DFT results

When CaGd2Te4 in C2/m (temperature: 300) is calculated with r2SCAN+rVV10 (remark: without scattering by spins), the phonon thermal conductivity κ$_{ph}$ in the direction where it is highest, from the Boltzmann equation with r2SCAN at room temperature is 4.02 W/(m·K), the isotope-pure κ$_{ph}$ at room temperature, averaged over directions (BTE, r2SCAN) is 2.91 W/(m·K), the r2SCAN phonon thermal conductivity in the a direction at room temperature from Boltzmann transport theory is 1.97 W/(m·K), the κ$_L$ along b at room temperature (r2SCAN, phonon BTE) is 4.02 W/(m·K) and the c-axis phonon thermal conductivity κ$_{ph}$ at room temperature (Boltzmann transport equation, r²SCAN meta-GGA) is 2.53 W/(m·K). When SnGa$_2$CdAs$_4$ in I$\bar{4}$2m, #121 is calculated with r2SCAN+rVV10, the phonon thermal conductivity κ$_{ph}$ in the direction where it is highest, from the Boltzmann equation with r2SCAN at room temperature is 12.26 W/(m·K). We ran r2SCAN+rVV10 on Al2Te2Se in Cc and found that its phonon thermal conductivity κ$_{ph}$ in the direction where it is highest, from the Boltzmann equation with r2SCAN at room temperature is 6.43 W/(m·K). We ran DFT (r2SCAN) on Ruddlesden-Popper TiSr$_2$O$_4$ in I4/mmm, #139 and found that its phonon thermal conductivity κ$_{ph}$ in the direction where it is highest, from the Boltzmann equation with r2SCAN at room temperature is 6.57 W/(m·K). When Al$_2$CTe in I$\bar{4}$2d, #122 is calculated with DFT (r2SCAN), the phonon thermal conductivity κ$_{ph}$ in the direction where it is highest, from the Boltzmann equation with r2SCAN at room temperature is 22.67 W/(m·K). When Zn$_2$GeSiN$_4$ in P2$_1$, #4 is calculated with DFT (r2SCAN), the phonon thermal conductivity κ$_{ph}$ in the direction where it is highest, from the Boltzmann equation with r2SCAN at room temperature is 53.07 W/(m·K). We ran DFT (r2SCAN) on ZnErCsTe$_3$ in Cmcm, #63 and found that its phonon thermal conductivity κ$_{ph}$ in the direction where it is highest, from the Boltzmann equation with r2SCAN at room temperature is 1.54 W/(m·K) and its lattice thermal conductivity enhancement on isotopic purification at room temperature (r2SCAN) is 0.6 %. When HfAgRbTe$_3$ in P2$_1$/m, #11 is calculated with r2SCAN+rVV10, the phonon thermal conductivity κ$_{ph}$ in the direction where it is highest, from the Boltzmann equation with r2SCAN at room temperature is 1.63 W/(m·K). We ran r2SCAN+rVV10 on InGeTe$_3$ in R$\bar{3}$, #148 (temperature: 300) and found that its phonon thermal conductivity κ$_{ph}$ in the direction where it is highest, from the Boltzmann equation with r2SCAN at room temperature is 2.28 W/(m·K), its r2SCAN BTE 4ph share of heat-carrying phonon scattering at room temperature is 6.3 %, its phonon MFP at 50% of cumulative κ$_L$ at room temperature from the Boltzmann transport equation with r2SCAN is 36.5 nm, its r2SCAN phonon thermal conductivity in the a direction at room temperature from Boltzmann transport theory is 2.28 W/(m·K), its κ$_L$ along b at room temperature (r2SCAN, phonon BTE) is 2.28 W/(m·K) and its c-axis phonon thermal conductivity κ$_{ph}$ at room temperature (Boltzmann transport equation, r²SCAN meta-GGA) is 0.71 W/(m·K). Experimentally, it has a thermal conductivity of 1.083 W/(m K) (polycrystal, 300 K, less the electrons' part, total conductivity less the Wiedemann-Franz electronic part). When TiC$_2$O$_6$ in Pa$\bar{3}$, #205 (temperature: 300) is calculated with DFT (r2SCAN), the phonon thermal conductivity κ$_{ph}$ in the direction where it is highest, from the Boltzmann equation with r2SCAN at room temperature is 1.32 W/(m·K), the isotope-pure κ$_{ph}$ at room temperature, averaged over directions (BTE, r2SCAN) is 1.32 W/(m·K), the r2SCAN BTE 4ph share of heat-carrying phonon scattering at room temperature is 36.7 %, the phonon MFP at 50% of cumulative κ$_L$ at room temperature from the Boltzmann transport equation with r2SCAN is 2.6 nm, the r2SCAN phonon thermal conductivity in the a direction at room temperature from Boltzmann transport theory is 1.32 W/(m·K) and the κ$_L$ along b at room temperature (r2SCAN, phonon BTE) is 1.32 W/(m·K). We ran DFT (r2SCAN) on Ti$_3$Ca$_2$O$_8$ in C2/m, #12 and found that its phonon thermal conductivity κ$_{ph}$ in the direction where it is highest, from the Boltzmann equation with r2SCAN at room temperature is 3.66 W/(m·K). We ran DFT (r2SCAN) on CsPN$_2$ in C2/c, #15 and found that its phonon thermal conductivity κ$_{ph}$ in the direction where it is highest, from the Boltzmann equation with r2SCAN at room temperature is 47.76 W/(m·K). When ZnCu$_2$SiTe$_2$S$_2$ in P1, #1 (temperature: 300) is calculated with DFT (r2SCAN), the phonon thermal conductivity κ$_{ph}$ in the direction where it is highest, from the Boltzmann equation with r2SCAN at room temperature is 6.09 W/(m·K), the isotope-pure κ$_{ph}$ at room temperature, averaged over directions (BTE, r2SCAN) is 5.92 W/(m·K), the r2SCAN BTE 4ph share of heat-carrying phonon scattering at room temperature is 11.0 %, the phonon MFP at 50% of cumulative κ$_L$ at room temperature from the Boltzmann transport equation with r2SCAN is 133.2 nm, the r2SCAN phonon thermal conductivity in the a direction at room temperature from Boltzmann transport theory is 5.84 W/(m·K) and the κ$_L$ along b at room temperature (r2SCAN, phonon BTE) is 5.73 W/(m·K). When NiAs-type BaO in P63/mmc is calculated with DFT (r2SCAN), the phonon thermal conductivity κ$_{ph}$ in the direction where it is highest, from the Boltzmann equation with r2SCAN at room temperature is 4.99 W/(m·K). We ran DFT (r2SCAN) on BeMgTe$_2$ in I$\bar{4}$2d, #122 and found that its phonon thermal conductivity κ$_{ph}$ in the direction where it is highest, from the Boltzmann equation with r2SCAN at room temperature is 16.72 W/(m·K). When ZnCdGe$_2$As$_4$ in I$\bar{4}$, #82 is calculated with r2SCAN+rVV10, the phonon thermal conductivity κ$_{ph}$ in the direction where it is highest, from the Boltzmann equation with r2SCAN at room temperature is 10.14 W/(m·K). We ran DFT (r2SCAN) on AlCuGeTe$_4$ in I$\bar{4}$, #82 and found that its phonon thermal conductivity κ$_{ph}$ in the direction where it is highest, from the Boltzmann equation with r2SCAN at room temperature is 5.32 W/(m·K). When YTlP$_2$Se$_6$ in P2$_1$, #4 is calculated with DFT (r2SCAN), the phonon thermal conductivity κ$_{ph}$ in the direction where it is highest, from the Boltzmann equation with r2SCAN at room temperature is 0.63 W/(m·K). When ZnHg$_2$MgSe$_4$ in I$\bar{4}$, #82 (temperature: 300) is calculated with DFT (r2SCAN), the phonon thermal conductivity κ$_{ph}$ in the direction where it is highest, from the Boltzmann equation with r2SCAN at room temperature is 0.80 W/(m·K), the isotope-pure κ$_{ph}$ at room temperature, averaged over directions (BTE, r2SCAN) is 0.80 W/(m·K), the r2SCAN BTE 4ph share of heat-carrying phonon scattering at room temperature is 35.7 %, the phonon MFP at 50% of cumulative κ$_L$ at room temperature from the Boltzmann transport equation with r2SCAN is 42.3 nm, the r2SCAN phonon thermal conductivity in the a direction at room temperature from Boltzmann transport theory is 0.78 W/(m·K) and the κ$_L$ along b at room temperature (r2SCAN, phonon BTE) is 0.78 W/(m·K). When SiTeS in P2$_1$/c, #14 is calculated with r2SCAN+rVV10, the phonon thermal conductivity κ$_{ph}$ in the direction where it is highest, from the Boltzmann equation with r2SCAN at room temperature is 3.23 W/(m·K). We ran r2SCAN+rVV10 on NaCuSe2 in P21/c (temperature: 300) and found that its phonon thermal conductivity κ$_{ph}$ in the direction where it is highest, from the Boltzmann equation with r2SCAN at room temperature is 1.00 W/(m·K), its isotope-pure κ$_{ph}$ at room temperature, averaged over directions (BTE, r2SCAN) is 0.81 W/(m·K), its r2SCAN BTE 4ph share of heat-carrying phonon scattering at room temperature is 16.7 %, its phonon MFP at 50% of cumulative κ$_L$ at room temperature from the Boltzmann transport equation with r2SCAN is 21.6 nm, its r2SCAN phonon thermal conductivity in the a direction at room temperature from Boltzmann transport theory is 0.52 W/(m·K) and its κ$_L$ along b at room temperature (r2SCAN, phonon BTE) is 1.00 W/(m·K). We ran DFT (r2SCAN) on In2Si2O7 in P21/c and found that its phonon thermal conductivity κ$_{ph}$ in the direction where it is highest, from the Boltzmann equation with r2SCAN at room temperature is 8.12 W/(m·K). We ran DFT (r2SCAN) on t-HfO$_2$ and found that its phonon thermal conductivity κ$_{ph}$ in the direction where it is highest, from the Boltzmann equation with r2SCAN at room temperature is 4.14 W/(m·K). We ran DFT (r2SCAN) on Mg2CdTe3 in Cc and found that its phonon thermal conductivity κ$_{ph}$ in the direction where it is highest, from the Boltzmann equation with r2SCAN at room temperature is 5.54 W/(m·K).